Simulation summary

K5Mn3O6 (I-42d) by PBE+U → volume 19 Å³ per atom
Al3Sb2As (P3m1) by r²SCAN+D3(BJ) → volume 27 Å³ per atom
ordered Ge0.625Si0.375 (Cm), uniaxial strain ε = +4.5% along [100] by PBEsol → volume 22 Å³ per atom
cadmoselite (CdSe) by PBEsol → volume 28 Å³ per atom [observed: volume = 28.05 Å³/atom (diffraction)]
GaAlBN3 (P3m1), at 10 GPa by PBEsol → volume 9 Å³ per atom
KYGa2Sb2 (Pmm2), under 3 GPa by PET-MAD-S 1.6 (machine-learned potential) → volume 27 Å³ per atom
LaScAl2O6 (R32) by MACE-MPA-0 (machine-learned potential) → volume 11 Å³ per atom
RhCuAl (P3m1) by MACE-MPA-0 (machine-learned potential) → volume 14 Å³ per atom
Fe (Fm-3m) by LDA (remark: doubtful) → volume 10 Å³ per atom [observed: volume = 11.58 Å³/atom (diffraction)]
TaMo3N4 (P-3m1) by LDA → volume 10 Å³ per atom
ordered InAs0.25Sb0.75 (P-4m2), under 2 GPa by PET-OMAD-S (machine-learned potential) → volume 32 Å³ per atom
Fe2CoPtNi4 (Pmm2) by PET-OMat-S (machine-learned potential) → volume 12 Å³ per atom